PBEsol run on TaIrCoAl in P4mm finished: resistivity times mean free path, ρλ (mean over directions) = 9.028 10⁻¹⁶ Ω m², resistivity times mean free path, ρλ (in the basal plane) = 9.031 10⁻¹⁶ Ω m², resistivity times mean free path, ρλ (along c) = 9.020 10⁻¹⁶ Ω m², Poisson's ratio (Hill average) = 0.296, longitudinal speed of sound in a polycrystal = 5.307 km/s, transverse speed of sound in a polycrystal = 2.858 km/s
PBE run on L10 NiPt (remark: doubtful) finished: resistivity times mean free path, ρλ (mean over directions) = 4.962 10⁻¹⁶ Ω m², resistivity times mean free path, ρλ (in the basal plane) = 4.932 10⁻¹⁶ Ω m²
PBE run on AgCu2Co2 in R3m finished: resistivity times mean free path, ρλ (mean over directions) = 7.478 10⁻¹⁶ Ω m², resistivity times mean free path, ρλ (in the basal plane) = 6.772 10⁻¹⁶ Ω m², resistivity times mean free path, ρλ (along c) = 9.445 10⁻¹⁶ Ω m²
PBE run on rhombohedral cobalt aluminide in No. 166, on the lattice of AgAl finished: resistivity times mean free path, ρλ (mean over directions) = 14.16 10⁻¹⁶ Ω m², resistivity times mean free path, ρλ (in the basal plane) = 12.70 10⁻¹⁶ Ω m², resistivity times mean free path, ρλ (along c) = 18.37 10⁻¹⁶ Ω m²
PBEsol run on α-titanium in No. 194 finished: resistivity times mean free path, ρλ (mean over directions) = 11.34 10⁻¹⁶ Ω m², resistivity times mean free path, ρλ (in the basal plane) = 12.35 10⁻¹⁶ Ω m², resistivity times mean free path, ρλ (along c) = 9.750 10⁻¹⁶ Ω m², Poisson's ratio (Hill average) = 0.334, longitudinal speed of sound in a polycrystal = 6.116 km/s, transverse speed of sound in a polycrystal = 3.056 km/s; vs experimental value: Poisson's ratio 0.34 (>99% purity), longitudinal speed of sound 6.07 km/s (polycrystal, 295 K), transverse speed of sound 3182 m/s (293 K)
PBE run on tetragonal CrAu₄ in No. 87 finished: resistivity times mean free path, ρλ (mean over directions) = 10.97 10⁻¹⁶ Ω m², resistivity times mean free path, ρλ (in the basal plane) = 10.90 10⁻¹⁶ Ω m², resistivity times mean free path, ρλ (along c) = 11.11 10⁻¹⁶ Ω m²
PBEsol run on hexagonal PdFe in No. 187, on the lattice of CoFe finished: resistivity times mean free path, ρλ (mean over directions) = 4.176 10⁻¹⁶ Ω m², resistivity times mean free path, ρλ (in the basal plane) = 4.059 10⁻¹⁶ Ω m², resistivity times mean free path, ρλ (along c) = 4.433 10⁻¹⁶ Ω m²
PBEsol run on tetragonal NbW₂Mo in No. 99 finished: resistivity times mean free path, ρλ (mean over directions) = 8.032 10⁻¹⁶ Ω m², resistivity times mean free path, ρλ (in the basal plane) = 7.984 10⁻¹⁶ Ω m², resistivity times mean free path, ρλ (along c) = 8.130 10⁻¹⁶ Ω m², Poisson's ratio (Hill average) = 0.306, longitudinal speed of sound in a polycrystal = 5.515 km/s, transverse speed of sound in a polycrystal = 2.914 km/s
PBE+D3(BJ) run on VSe2 in P-3m1 finished: resistivity times mean free path, ρλ (mean over directions) = 14.67 10⁻¹⁶ Ω m², resistivity times mean free path, ρλ (in the basal plane) = 11.59 10⁻¹⁶ Ω m²
PBEsol run on TaRuCo2 in P4/mmm finished: resistivity times mean free path, ρλ (mean over directions) = 6.526 10⁻¹⁶ Ω m², resistivity times mean free path, ρλ (in the basal plane) = 7.042 10⁻¹⁶ Ω m², resistivity times mean free path, ρλ (along c) = 5.691 10⁻¹⁶ Ω m², Poisson's ratio (Hill average) = 0.287, longitudinal speed of sound in a polycrystal = 5.956 km/s, transverse speed of sound in a polycrystal = 3.255 km/s
PBE run on NiRu in P4/mmm, on the lattice of NiFe finished: resistivity times mean free path, ρλ (mean over directions) = 4.199 10⁻¹⁶ Ω m², resistivity times mean free path, ρλ (in the basal plane) = 4.160 10⁻¹⁶ Ω m², resistivity times mean free path, ρλ (along c) = 4.278 10⁻¹⁶ Ω m²
PBEsol run on trigonal FeCo₂ in No. 164 finished: resistivity times mean free path, ρλ (mean over directions) = 6.112 10⁻¹⁶ Ω m², resistivity times mean free path, ρλ (in the basal plane) = 5.723 10⁻¹⁶ Ω m², resistivity times mean free path, ρλ (along c) = 7.072 10⁻¹⁶ Ω m²
PBE run on trigonal CoIrAgCu in No. 156 finished: resistivity times mean free path, ρλ (mean over directions) = 8.158 10⁻¹⁶ Ω m², resistivity times mean free path, ρλ (in the basal plane) = 6.887 10⁻¹⁶ Ω m², resistivity times mean free path, ρλ (along c) = 12.93 10⁻¹⁶ Ω m²
PBEsol run on hexagonal NiFe in No. 187 finished: resistivity times mean free path, ρλ (mean over directions) = 7.075 10⁻¹⁶ Ω m², resistivity times mean free path, ρλ (in the basal plane) = 6.501 10⁻¹⁶ Ω m², resistivity times mean free path, ρλ (along c) = 8.592 10⁻¹⁶ Ω m²
PBE run on L10 MnPd (remark: not the ground state) finished: resistivity times mean free path, ρλ (mean over directions) = 10.90 10⁻¹⁶ Ω m², resistivity times mean free path, ρλ (in the basal plane) = 14.15 10⁻¹⁶ Ω m², resistivity times mean free path, ρλ (along c) = 7.471 10⁻¹⁶ Ω m²
PBE run on rhombohedral ZrTaSi₂ in No. 166 finished: resistivity times mean free path, ρλ (mean over directions) = 13.06 10⁻¹⁶ Ω m², resistivity times mean free path, ρλ (in the basal plane) = 12.89 10⁻¹⁶ Ω m², resistivity times mean free path, ρλ (along c) = 13.43 10⁻¹⁶ Ω m², Poisson's ratio (Hill average) = 0.316, longitudinal speed of sound in a polycrystal = 5.317 km/s, transverse speed of sound in a polycrystal = 2.760 km/s